With vdW-DF2, we obtain for SiCl₂F₃I (Cmce) (at 0.5 GPa) a calculated smallest direct gap of 2.100 eV.
Calculations on 4H-ZnS (initial symmetry P63mc) with HSE yield a calculated smallest direct gap of 3.424 eV. In the lab, it shows a band gap of 3.85 eV (4H).
With TPSS, we obtain for KAu₂P (I-42d) (-0.75% biaxial strain parallel to (001)) a calculated smallest direct gap of 0.767 eV.
With HSE06+D3(BJ), we obtain for O (Cmcm) (initial symmetry P-1) (remark: doubtful: it relaxed to a cell whose proportions differ from the given one's by over 8%) a calculated smallest direct gap of 2.340 eV.
With DD-r²SCANH, we obtain for ordered In₀.₅Ga₀.₅Cl₃ (C2) a calculated smallest direct gap of 6.785 eV and a median of the energy distribution of optical transitions of 12.09 eV.
With r²SCAN+rVV10, we obtain for HfTiS3Se (Pm) (on the lattice of HfZrS3Se) a calculated smallest direct gap of 0.665 eV.
With OFR2, we obtain for InSbSSe₂ (P3m1) (uniaxial strain ε = +0.5% along [11-20]) a calculated smallest direct gap of 0.560 eV.
Calculations on K₃Li₂Nb₅O₁₅ (P4/mbm) (under biaxial strain of +3% in the (110) plane, other dimensions fixed) with HSE yield a calculated smallest direct gap of 3.402 eV, a hole eff. mass (directional harmonic avg.) of 1.942 m_0, an E_strain of 29.61 meV atom⁻¹ and a ⟨σ∥⟩ (tension positive) of 11.64 GPa. Measurements on unstrained K3Li2Nb5O15 (P4bm) find a band gap of 3.2 eV (298 K).
With HSE, we obtain for Sr₂Ta₂O₇ (Cmc2₁) (+3% biaxial strain parallel to (001)) a calculated smallest direct gap of 4.227 eV. In experiments on unstrained Sr2Ta2O7 (Cmcm), the band gap is 4.6 eV.
Calculations on LaYO₃ (P-6m2) (-1.6% biaxial strain parallel to (0001)) with HSE yield a calculated smallest direct gap of 3.518 eV, a hole eff. mass (directional harmonic avg.) of 1.519 m_0, an E_strain of 7.764 meV atom⁻¹ and a ⟨σ∥⟩ (tension positive) of -3.657 GPa.
With HSE, we obtain for 2H-MoTe₂ (+1.5% biaxial strain parallel to (11-20)) a calculated smallest direct gap of 1.360 eV. Experimentally, unstrained MoTe2 (P63/mmc) has a smallest direct gap of 1.03 eV (room-temperature photoluminescence).
Calculations on MgCd₂Hg₂Se₅ (I-4m2) (-0.8% biaxial strain parallel to (001)) with HSE yield a calculated smallest direct gap of 0.958 eV, an E_strain of 0.564 meV atom⁻¹ and a ⟨σ∥⟩ (tension positive) of -0.366 GPa.
With HSE, we obtain for Ba₂MgBi₂ (Cmc2₁) a calculated smallest direct gap of 0.917 eV.
Calculations on CsRb₂AsO₄ (I-42m) with vdW-DF-cx yield a calculated smallest direct gap of 3.361 eV.
Calculations on CdHgZn₂S₄ (Pm) (at the lattice parameters of CdHgZn₂Se₄) with LMBJ yield a calculated smallest direct gap of 2.018 eV.
With HSE, we obtain for AgSc₄AlSe₈ (P-42m) (uniaxial strain ε = +1.2% along [100]) a calculated smallest direct gap of 2.602 eV, an E_strain of 0.207 meV atom⁻¹ and a uniaxial stress σ (positive in tension) of 0.206 GPa.